HSE06 predicts that Ba5As2OTe in P4/mmm, tetragonal (constrained to the Ba5Sb2OTe lattice) has a theoretical lowest direct bandgap of 1.188 eV, a Hill-averaged shear modulus GH of 18.78 GPa, a Young's modulus E in the Hill approximation of 45.75 GPa, an elastic stiffness coefficient c11 of 61.66 GPa, an elastic stiffness coefficient c12 of 11.08 GPa and an elastic stiffness coefficient c13 of 13.79 GPa. PBEsol predicts that Mg7S5SeTe in R3m, rhombohedral has a mean atomic volume of 24 Å3/atom. r²SCANh predicts that the strontium vanadium oxide Sr3V2O8 in C2, monoclinic has a theoretical E_gap of 4.9 eV. When Sr3V2O8 (R-3m) is measured, the optical gap is 3.75 eV (powder, diffuse reflectance edge). PET-OMat-S (machine-learned potential) gives ordered La4ScSbSe0.5S1.5 in C2/m, monoclinic a minimum optical phonon frequency ω_min at the Γ point (imaginary modes negative) of -108.8 cm^-1. PET-OMat-S (machine-learned potential) predicts that InGeP in R3m, rhombohedral has a B0 of 32 GPa. PBEsol+D3(BJ) predicts that the magnesium aluminum selenide Mg2Al2Se5 in P-3m1, trigonal (under an applied pressure of 3 GPa) has a mh* (harmonic average over directions) of 0.586 m0. PBEsol+DMFT predicts that K2BaMnV2O8 in P-3m1, trigonal (+2% biaxial strain in (11-20), no Poisson relaxation) has a largest screened d-shell local moment in the paramagnetic phase of 4.792 μ_B and a max. d-shell μ_inst of 4.814 μ_B. r²SCAN gives MgMn3Se2Te2 in P3m1, trigonal (constrained to the MgZn3Se2Te2 lattice) a mean nearest-neighbour (NN) spacing of 2.564 Å and a mean distance d_avg of the 4 nearest atoms from the Mn site of 2.568 Å.